DFT results

PET-MAD-S 1.6 (machine-learned potential) gives Hf2Nb2VC5 (R3m) a formation energy of -0.83 eV per atom.
PBEsol gives TiTaGe2 (Amm2) (remark: without LO-TO splitting) a highest zone-center phonon of 314 cm⁻¹.
LDA predicts that Ti7Ru3Al4 (P4mm) (remark: doubtful: it includes the strain energy of another functional's geometry) has a formation energy of -0.47 eV per atom.
MACE-MPA-0 (machine-learned potential) gives PtPd2CoSi4 (Pm) (remark: without LO-TO splitting) a highest zone-center phonon of 374 cm⁻¹.
Experimentally, AlSb (F-43m) has a smallest direct gap of 2.22 eV. GW (G0W0@PBE) predicts that wurtzite aluminum antimonide (P63mc) has a calculated smallest direct gap of 1.601 eV.
PBEsol predicts that Fe2PtNi (Pmmm) (+3% biaxial strain in the (010) plane) has a magnetic moment of 1.65 μB per atom.
PBE gives hexagonal close-packed rhodium ([11-20] axis strained uniaxially by +1.6%) (remark: without LO-TO splitting) a highest zone-center phonon of 238 cm⁻¹.
r2SCAN predicts that ScCo6InN2 (P4/mmm) has a density of states within about 0.2 eV of the Fermi level of 0.311 states/eV per atom, a spin polarisation near the Fermi level of -45.93 % and a largest spin moment on one atom of 1.274 μB.
PBE+D3(BJ) gives B4SbP3 (P-43m) ((110) in-plane biaxial strain of +3%, no out-of-plane cell relaxation) an electron effective mass of 0.31 electron masses.
MACE-MPA-0 (machine-learned potential) predicts that InAlN2 (P3m1) ([0001] axis strained uniaxially by +3%) has a volume of 13.4 Å³ per atom.
PBEsol gives Ba2ZrTiO6 (Fm-3m) a lattice constant a of 8.142 Å, a density of 6.273 g/cm³, a mean distance to the nearest neighbour of 2.169 Å, a shortest distance from Zr to its first shell of neighbours of 2.095 Å and a longest distance from Zr to its first shell of neighbours of 2.095 Å.
PBEsol gives a freestanding sheet of molybdenum diselenide (MoSe2) an ionization energy of 5.36 eV.